GeSi₂N₄ (space group Pm, No. 6) was studied in PET-OMat-S (machine-learned potential), where its volume equals 11.3 Å³ per atom. NbMo₅N₆ (space group C2/m, No. 12) (ε_[001] = +3%, uniaxial) was studied in PBEsol, where its volume equals 10.1 Å³ per atom. NbW3Se8 (space group Imm2) (-2% biaxial strain in the (010) plane) was studied in PBE+D3(BJ), where its volume equals 19.5 Å³ per atom. Within PBE, ordered Cd₀.₅Hg₀.₅S₀.₅Te₀.₅ (space group R3m, No. 160) (biaxially strained by +3% in the (0001) plane) is found to have a volume of 32.6 Å³ per atom. GaB5N5P (space group Amm2) was studied in PBE+D3(BJ), where its volume equals 10.6 Å³ per atom. RuCoAl₂ (space group P4/mmm, No. 123) (ε_[110] = +1%, uniaxial) was studied in PET-OMat-S (machine-learned potential), where its volume equals 12.7 Å³ per atom. Within PBEsol, Cs3LuCl3Br3 (space group R3m) (at 1.5 GPa) is found to have a volume of 37.5 Å³ per atom. Within PBEsol, ordered Ba₀.₅Ca₀.₅Hf₀.₅Zr₀.₅O₃ (space group Pmmm, No. 47) is found to have a volume of 14.1 Å³ per atom. Within PW91, ordered Hg₀.₄Mg₀.₆S₀.₈Se₀.₂ (space group R3m, No. 160) (biaxially strained by -1% in the (0001) plane) is found to have a volume of 25.1 Å³ per atom. CoAg (space group P6̄m2, No. 187) was studied in PBEsol, where its volume equals 13.8 Å³ per atom. ordered Hg₀.₅Zn₀.₅S (space group P3m1, No. 156) was studied in PET-OMat-S+D3(BJ) (machine-learned potential), where its volume equals 22.5 Å³ per atom. Pb₂ZrNbO₆ (space group R3m, No. 160) was studied in PBEsol, where its volume equals 14.0 Å³ per atom. Within LDA, ordered Sn₀.₂₅Ge₀.₇₅ (space group P3m1, No. 156) is found to have a volume of 25.0 Å³ per atom. As measured, Ba3In2O6 (I4/mmm) has a volume of 17.29 Å³/atom (diffraction). Within r2SCAN, Ba3In2O6 (space group I4/mmm) is found to have a volume of 17.4 Å³ per atom. Co₂NiCu₂ (space group P3m1, No. 156) (ε_[0001] = -0.75%, uniaxial) was studied in PBEsol, where its volume equals 10.7 Å³ per atom. ordered Sn₀.₅GeSi₁.₅N₄ (space group C2/m, No. 12) (ε_[100] = +3.6%, uniaxial) was studied in PBEsol, where its volume equals 9.9 Å³ per atom. Within PBEsol, AuInSn₂ (space group P4mm, No. 99) (biaxially strained by +0.5% in the (001) plane) is found to have a volume of 23.3 Å³ per atom. Ti₃Pt₂CuAl₆ (space group Imm2, No. 44) (biaxially strained by +2% in the (010) plane) was studied in EAM (force field), where its volume equals 16.1 Å³ per atom. Experiment gives unstrained Hf2Cu (I4/mmm) a volume of 18.64 Å³/atom (diffraction). MoSi2-type Hf₂Cu (biaxially strained by +1.6% in the (001) plane) was studied in SevenNet-l3i5 (machine-learned potential), where its volume equals 18.9 Å³ per atom. Within PET-OMat-S (machine-learned potential), Hf₃SiNb₂N₆ (space group P3̄m1, No. 164) (ε_[112̄0] = +1.5%, uniaxial) is found to have a volume of 11.0 Å³ per atom. Cs₂HgS₂ (space group Pbam, No. 55) (biaxially strained by -1.2% in the (010) plane) was studied in MACE-MPA-0 (machine-learned potential), where its volume equals 38.4 Å³ per atom. La₂FeScO₆ (space group P4/mmm, No. 123) was studied in SevenNet-0 (machine-learned potential), where its volume equals 12.9 Å³ per atom. Experimentally, SiC (27-layer polytype, R3m) has a volume of 10.34 Å³/atom (diffraction). Within PBE, silicon carbide (SiC) (space group Cm, No. 8) is found to have a volume of 10.6 Å³ per atom. In the lab, NdPt5 (P6/mmm) shows a volume of 18.12 Å³/atom (diffraction). CaCu5-type NdPt₅ was studied in SevenNet-l3i5 (machine-learned potential), where its volume equals 18.9 Å³ per atom. Experiment gives ScP (Fm-3m) a volume of 18.74 Å³/atom (diffraction). NaCl-type scandium phosphide was studied in PBEsol, where its volume equals 18.1 Å³ per atom. Experiment gives AuZr2 (I4/mmm) a volume of 20.52 Å³/atom (diffraction). AuZr₂ (space group I4/mmm, No. 139) was studied in r2SCAN, where its volume equals 21.1 Å³ per atom. Within PET-OMAD-S (machine-learned potential), ordered W₀.₃₇₅Mo₀.₆₂₅N (space group P6̄m2, No. 187) (ε_[0001] = -0.75%, uniaxial) is found to have a volume of 9.9 Å³ per atom. Measurements on LiTaO3 (R3c) find a volume of 10.56 Å³/atom (diffraction). Within PBE, ferroelectric lithium tantalate (space group R3c, No. 161) is found to have a volume of 10.8 Å³ per atom. As measured, NaSi (C2/c) has a volume of 24.23 Å³/atom (293 K, diffraction). NaSi (space group I41/acd) was studied in PBE, where its volume equals 32.1 Å³ per atom. WTiO₄ (space group Cmmm, No. 65) (ε_[001] = +2.4%, uniaxial) was studied in PBE, where its volume equals 11.2 Å³ per atom. NbW₃S₈ (space group Cm, No. 8) (ε_[010] = -2%, uniaxial) was studied in GFN1-xTB (tight binding), where its volume equals 16.4 Å³ per atom. ordered Hf₀.₂₅Ti₀.₂₅Zr₀.₅S₂ (space group C222, No. 21) was studied in PBE, where its volume equals 23.3 Å³ per atom.